DFT results

When LaPdBi in P63mc is calculated with r2SCAN+rVV10, the enthalpy of formation is -1.1 eV atom⁻¹.
We ran r2SCAN on Fe3Pd2CuSb3 in Pm and found that its enthalpy of formation is 0.0 eV atom⁻¹.
We ran r2SCAN on UZrB24 in R-3m and found that its enthalpy of formation is -0.2 eV atom⁻¹.
When Mg2TiNi2 in P4/mmm is calculated with r2SCAN, the enthalpy of formation is -0.2 eV atom⁻¹.
We ran r2SCAN+rVV10 on ZnWS4 in I-4 and found that its enthalpy of formation is -0.5 eV atom⁻¹.
We ran r2SCAN on NaLi2As in P63/mmc and found that its enthalpy of formation is -0.6 eV atom⁻¹.
When La2PBr2 in R-3m is calculated with vdW-DF3-opt2, the enthalpy of formation is -1.9 eV atom⁻¹.
When Y3Ni2PdBi3 in Pmm2 is calculated with r2SCAN+rVV10, the enthalpy of formation is -0.8 eV atom⁻¹.
We ran r2SCAN+D4 on PtSeS in P63mc and found that its enthalpy of formation is -0.4 eV atom⁻¹.
When GaAl3Sb4 in I-42m is calculated with r2SCAN+D4, the enthalpy of formation is -0.2 eV atom⁻¹.
When Y3Sc3CoNi2 in P-62m is calculated with r2SCAN, the enthalpy of formation is -0.2 eV atom⁻¹.
When Hf2Ga in I4/mcm is calculated with r2SCAN+rVV10, the enthalpy of formation is -0.5 eV atom⁻¹.
We ran r2SCAN on Ba3TiO5 in P63mc and found that its enthalpy of formation is -3.2 eV atom⁻¹.
We ran r2SCAN on YCo2B2 in I4/mmm and found that its enthalpy of formation is -0.5 eV atom⁻¹.
We ran r2SCAN on ScTcSi in Pnma and found that its enthalpy of formation is -0.8 eV atom⁻¹.
When Sr3IrC in Cmcm is calculated with r2SCAN+rVV10, the enthalpy of formation is -0.2 eV atom⁻¹.
When Cs2LiTbCl6 in Fm-3m is calculated with r2SCAN+rVV10, the enthalpy of formation is -2.5 eV atom⁻¹.
We ran r2SCAN+rVV10 on wurtzite AlSb and found that its enthalpy of formation is -0.2 eV atom⁻¹. In the lab, AlSb (F-43m) shows a formation enthalpy of -12.034 kcal/mol (298 K).
When delafossite CuTaN2 is calculated with r2SCAN, the enthalpy of formation is -0.7 eV atom⁻¹.
We ran r2SCAN on MoRuSi in Pnma and found that its enthalpy of formation is -0.4 eV atom⁻¹.
When Ca2P2Se6 in P21/c is calculated with r2SCAN, the enthalpy of formation is -1.1 eV atom⁻¹.
We ran r2SCAN on BaEuO2 in P4/nmm and found that its enthalpy of formation is -2.8 eV atom⁻¹.
When YPt in Pm-3m is calculated with r2SCAN+rVV10, the enthalpy of formation is -1.3 eV atom⁻¹. Experiment gives YPt (Pnma) a formation enthalpy of -208 kJ/mol (powder, direct synthesis calorimetry at 1473 K).
We ran r2SCAN on Ti4VSn3 in P-31m and found that its enthalpy of formation is -0.3 eV atom⁻¹.